formula & space group & system & functional & magnetic moment per atom [Bohr magnetons per atom] & experiment \\
\hline
PdNi & Pm-3m & - & r2SCAN meta-GGA & 0.58 & - \\
FeOs2O6 & P2_1/c & - & PBE+U & 0.00 & - \\
Bi4ReMnSr2 & I-4m2 & - & DFT-LDA & 0.33 & - \\
GeCrTe3 & R-3 & (0001)-plane biaxial strain: -2% & PBE+D3(BJ) & 0.60 & unstrained GeCrTe3 (layered van der Waals honeycomb, R-3): saturation moment per atom = 0.6 μB (single crystal, 2 K, isothermal magnetization) \\